DFT results

Compound; Symmetry; Case; Functional; Remark; Result; measured
NiCu2Al; I-4m2; (100) surface, 7.2 Å film; HSE06; doubtful: it includes the strain energy of another functional's geometry; surface energy σ 1.7 J m-2; -
WC-type niobium(III) nitride; P-6m2; -; PBEsol; doubtful: it relaxed to a cell whose proportions differ from the given one's by over 8%; "electronic density of states near the Fermi level (within about 0.4 eV) 0.157 states/eV per atom; G_VRH 228.0 GPa; E_VRH 558.6 GPa; isotropic Poisson ratio (VRH) 0.225; polycrystalline longitudinal sound velocity 8.778 km s⁻¹; aggregate shear-wave velocity V_S 5.228 km s⁻¹"; "NbN (hexagonal epsilon, P63/mmc): shear modulus 201 GPa (ceramic, 300 K, ultrasonic measurements); NbN (hexagonal epsilon-NbN, P63/mmc): Poisson's ratio 0.272 (ceramic, 300 K, ultrasonic interferometry), longitudinal speed of sound 8.77 km/s (ceramic, 300 K, ultrasonic interferometry), transverse speed of sound 4.91 km/s (ceramic, 300 K, ultrasonic interferometry); NbN (ε, hexagonal, P63/mmc): Young's modulus 480 GPa"
Mg2SeTe; R3m; bismuth-on-selenium substitution (Bi(Se)), 1 out of 16; r2SCAN; -; "lattice constant a 4.410 Å; cell length c 21.52 Å; doped-site bond distance d_avg, averaged over the 4 nearest neighbours 2.885 Å; change in cell volume per atom 1.073 %"; -
RhCo6Pt; P4/mmm; neutral Pt vacancy, 32-atom cell, from the pure elements; r2SCAN; -; E_f 2.4 eV; -
Ag3CoCu2; C2/m; -; HSE06; -; "electronic density of states near the Fermi level (within about 0.2 eV) 0.232 states/eV per atom; spin polarisation in the vicinity of the Fermi level -6.59 %; largest local magnetic moment (spin contribution) 1.977 Bohr magnetons"; -
AlGa5N3P3; Cm; neutral hydrogen interstitial (H(i)), 36-atom supercell, elemental reference states; HSE06; doubtful: it includes the strain energy of another functional's geometry; E_f 2.0 eV; -
AuHgS; C2/m; (001)-oriented surface, d_slab = 6.5 Å; PET-OMAD-S (machine-learned potential); -; surface energy σ 0.6 J m-2; -
BiF6Rb3; R3; neutral vacant rubidium site (Va(Rb)) (site 3 of 3), 30-atom simulation cell; DD-RSH-CAM; -; "calculated E_LUMO − E_HOMO 4.727 eV; total magnetic moment per cell 1 Bohr magnetons; largest local magnetic moment (spin contribution) 0.220 Bohr magnetons"; -
AmP; Fm-3m; (001) surface, 8.4 Å film; PBEsol+SOC; -; surface energy σ 1.0 J m-2; -
Ag2BrCl; Fmm2; (010)-oriented surface, d_slab = 5.9 Å; HSE06; -; ionization potential 6.9 eV; -
211 MAX phase AlCNb2; -; tin-on-aluminum substitution (Sn(Al)), 1 out of 8; r2SCAN; -; "lattice constant a 3.117 Å; cell length c 13.98 Å; doped-site bond distance d_avg, averaged over the 12 nearest neighbours 3.015 Å; change in cell volume per atom 0.999 %"; -
PdTlY; P31m; neutral yttrium antisite on the palladium site (Y(Pd)) (next to 3 Tl and 6 Y), 27-atom supercell, elemental reference states; r2SCAN; -; E_f 3.1 eV; -
Sc3Ir2Ni; P4/mmm; -; r²SCAN-L; doubtful: it includes the strain energy of another functional's geometry; enthalpy of formation -0.9 eV per atom; -
α-PbCl2-type manganous fluoride; -; (010)-oriented surface, d_slab = 10.5 Å; r²SCAN+rVV10; "not the ground state; doubtful: the cells may differ in a second way, such as a distortion that only some of them made, so their differences needn't come from the stated change"; calculated band-gap energy 2.5 eV; bulk MnF2 (rutile, P42/mnm): band gap 9.0 eV
Hf2Mo3Si; P63/mmc; neutral vacant molybdenum site (Va(Mo)), 36-atom simulation cell; r2SCAN; -; electronic density of states near the Fermi level (within about 0.4 eV) 0.714 states/eV per atom; -
aluminium; P31m; substitutional indium (In(Al)) (site 1 of 4), 1 out of 54; r2SCAN; -; ΔE_sub 0.9 eV; -